P replacing C in CSi5 (C2/m, monoclinic) (substituted fraction x = 1/6) was studied in DFT-LDA, where its electronic DOS in a window of about ±0.4 eV centered on the Fermi energy equals 0.101 states/eV per atom.
a CsKTe3(110) slab (Cmc21, orthorhombic) (film thickness 6.9 Å) was studied in HSE06@PBE, where its theoretical minimum direct band gap equals 1.819 eV.
a rhombohedral Sb(10-11) slab (film thickness 10.8 Å) was studied in DFT-LDA (remark: doubtful), where its E_vac − E_F equals 4.67 eV. As measured, Sb (R-3m) has a work function of 4.63 eV (clean surface in vacuum).
Within Stillinger-Weber (force field), Zn6Se3TeS2 (P2, monoclinic) (remark: doubtful: it relaxed to a cell whose proportions differ from the given one's by over 8%) is found to have a V/N of 21.4 Å^3/atom.
Within revPBE+D3(BJ), an Au(001) slab (Fm-3m, cubic) (film thickness 8.3 Å) is found to have an E_vac − E_F of 5.04 eV. Measurements on it find a work function of 5.47 eV (fcc, single crystal, (001) face).
CrB-type CaSi was studied in PBE+D3(BJ), where its enthalpy of formation equals -0.57 eV atom⁻¹. Experimentally, it has a formation enthalpy of -99.2 kJ/mol (give or take 0.023, at 298 K, from vapour pressures by Knudsen effusion).
Within PBE+D2, a tetragonal ZrO2(100) slab (film thickness 9.0 Å) (remark: doubtful: it includes the strain energy of another functional's geometry) is found to have a surface formation energy of 1.74 J m-2. In the lab, ZrO2 (tetragonal, P42/nmc) shows a mean surface energy of 0.9 J/m² (powder, nanostructure, surface enthalpy, nanocrystalline, area from XRD crystallite size, oxide melt solution calorimetry).
Within SevenNet-l3i5+D3(BJ) (machine-learned potential), an Al2GeSiO7(010) slab (Cm, monoclinic) (film thickness 11.8 Å) is found to have a surface formation energy of 1.83 J m-2.
a PtCu4(001) slab (Immm, orthorhombic) (film thickness 13.2 Å) was studied in DFT (r2SCAN), where its E_vac − E_F equals 4.26 eV.
SrFeCO2 (P4/mmm, tetragonal) was studied in DFT (PBE) (remark: doubtful: it includes the strain energy of another functional's geometry), where its enthalpy of formation equals -0.79 eV atom⁻¹.
a MgCdS2(11-20) slab (P3m1, trigonal) (film thickness 6.1 Å) was studied in SevenNet-l3i5 (machine-learned potential), where its surface formation energy equals 0.45 J m-2.
Within DFT (PBEsol), In replacing Mo in TaMoS4 (P-6m2, hexagonal) (substituted fraction x = 1/4) is found to have an electronic DOS in a window of about ±0.4 eV centered on the Fermi energy of 0.590 states/eV per atom.
B2AsN (Cm, monoclinic) was studied in PET-MAD-S 1.6 (machine-learned potential), where its enthalpy of formation equals -0.15 eV atom⁻¹.
Within PBE+D3, AgGaBr4 (C2/m, monoclinic) (remark: doubtful: it includes the strain energy of another functional's geometry) is found to have an enthalpy of formation of -0.79 eV atom⁻¹.
Within PBEsol0, KCrP2S7 (C2, monoclinic) is found to have a theoretical width of the largest electronic gap close to E_F of 3.468 eV, a theoretical HOMO-LUMO energy gap ΔE_HL of 3.468 eV and a largest single-site spin moment (m_max) of 3.054 μB.
A neutral missing Mn atom in Li2CdMn3O8 (R-3m, rhombohedral) (28-site supercell) was studied in LDA+U (remark: doubtful: the moment doesn't fit the electron count, so bands are partly filled on this k-mesh), where its M_tot per cell equals 13.83 μB and its largest single-site spin moment (m_max) equals 3.133 μB.